First-principles data

Q: What does PET-OMat-S (machine-learned potential) give for hexagonal Fe1 In2 Mn1 O6 (P6̄m2, hexagonal) (remark: without LO-TO splitting)?
A: The top optical phonon is 655 cm⁻¹.

Q: What does PBE+D3(BJ) give for trigonal Hf2 S3 Se5 Zr2 (P3m1, trigonal) (+3% equibiaxial strain in (0001), other strain components zero)?
A: The mean distance to the nearest neighbour is 2.635 Å, the shortest distance from S to its first shell of neighbours is 2.565 Å and the longest distance from S to its first shell of neighbours is 2.575 Å.

Q: What does PBEsol give for tetragonal Al4 Ni3 Pd1 (P4/mmm, tetragonal)?
A: The energy of formation is -0.73 eV per atom.

Task: estimate the LDA result for rhombohedral sodium hexafluorophosphate (R3̄, rhombohedral).
Answer: volume 10.6 Å³ per atom
Experimentally, NaPF6 (Fm-3m) has a volume of 13.79 Å³/atom (diffraction).

Task: estimate the r²SCAN result for Ru4SiGe (P-6m2).
Answer: net moment 0.43 μB per atom

Task: estimate the PBE+U result for cubic Fe1 Ge1 Na1 O4 (P2₁3, cubic).
Answer: net moment 0.00 μB per atom

Task: estimate the HSE06@PBE result for RbAlO2 (Fd-3m) (+1.5% biaxial strain in the (110) plane).
Answer: calculated smallest direct gap 4.816 eV

Task: estimate the MACE-MPA-0 (machine-learned potential) result for rhombohedral Mn1 Ni1 Te2 (R3m, rhombohedral) (remark: doubtful: it includes the strain energy of another functional's geometry).
Answer: energy of formation -0.19 eV per atom

Q: What does PBE+U give for Ir2MnF12 (I-42d)?
A: The net moment is 0.07 μB per atom.

Q: What does r²SCAN give for tetragonal mercury ferrite (I4₁/amd, tetragonal)?
A: The largest spin moment on one atom is 4.100 μB.

Q: What does PBEsol give for cubic Co1 Ni1 Si1 (F4̄3m, cubic)?
A: The lattice constant a is 5.291 Å, the density is 6.533 g/cm³ and the mean distance to the nearest neighbour is 2.291 Å.

Q: What does PBEsol give for orthorhombic Au1 Bi8 Pd1 (C222, orthorhombic) (uniaxial strain ε = -1.5% along [010])?
A: The volume is 28.1 Å³ per atom.

Q: What does rSCAN give for TiGe (P4/nmm)?
A: The density of states at the Fermi level is 0.552 states/eV per atom and the mean Fermi velocity is 4.854 10⁵ m/s.

Task: estimate the LDA result for a 2D slab of S4 Sc2 Zn1 (remark: doubtful).
Answer: work function 7.03 eV

Task: estimate the HSE06 result for HfTiS4 (P-3m1) (-1% biaxial strain in the (0001) plane).
Answer: calculated smallest direct gap 1.130 eV

Task: estimate the PBEsol result for rhombohedral BST50 (R3m, rhombohedral) ((0001) in-plane biaxial strain of +1.5%).
Answer: calculated smallest direct gap 2.169 eV
As measured, BaSrTi2O6 (alloy, Pm-3m) has a smallest direct gap of 3.96 eV (film, optical transmittance).